DFT results

La2NiSiS6 (P4/mmm), P = 10 GPa / PET-OMat-S (machine-learned potential) / atomic volume 17.6 Å^3/atom
WGeSi (I4mm) / PBEsol / atomic volume 14.2 Å^3/atom
TaW2MoP4 (Pmm2), +2% uniaxial strain along [100] / PBE / atomic volume 15.1 Å^3/atom
tetragonal BaTiO3 (P4mm), (110) biaxial strain, ε = -0.8% / rigid-ion Morse (force field) / atomic volume 12.7 Å^3/atom [measured: unstrained BaTiO3 (P4mm): volume 12.86 Å³/atom (diffraction)]
TlSbO2 (P4mm) / PBEsol+D3(BJ) / atomic volume 17.1 Å^3/atom
GaScO3 (R3m) / RPBE / atomic volume 12.3 Å^3/atom
Ta5N6 (P63/mcm) / PBEsol / atomic volume 10.9 Å^3/atom [measured: volume 10.92 Å³/atom (diffraction)]
W3MoC4 (Imm2), -1.5% uniaxial strain along [100] / MACE-MPA-0 (machine-learned potential) / atomic volume 10.2 Å^3/atom
TaNbNi2Al4 (Cm) / PBEsol / atomic volume 14.4 Å^3/atom
Nb2FeCo3 (P63/mmc) / r2SCAN / atomic volume 13.2 Å^3/atom
SnCdZn4O6 (R3) / LDA / atomic volume 12.7 Å^3/atom
ordered Cd0.25Zn0.75Te (P3m1), [0001] axis strained uniaxially by +0.5% / PBE+D4 / atomic volume 29.9 Å^3/atom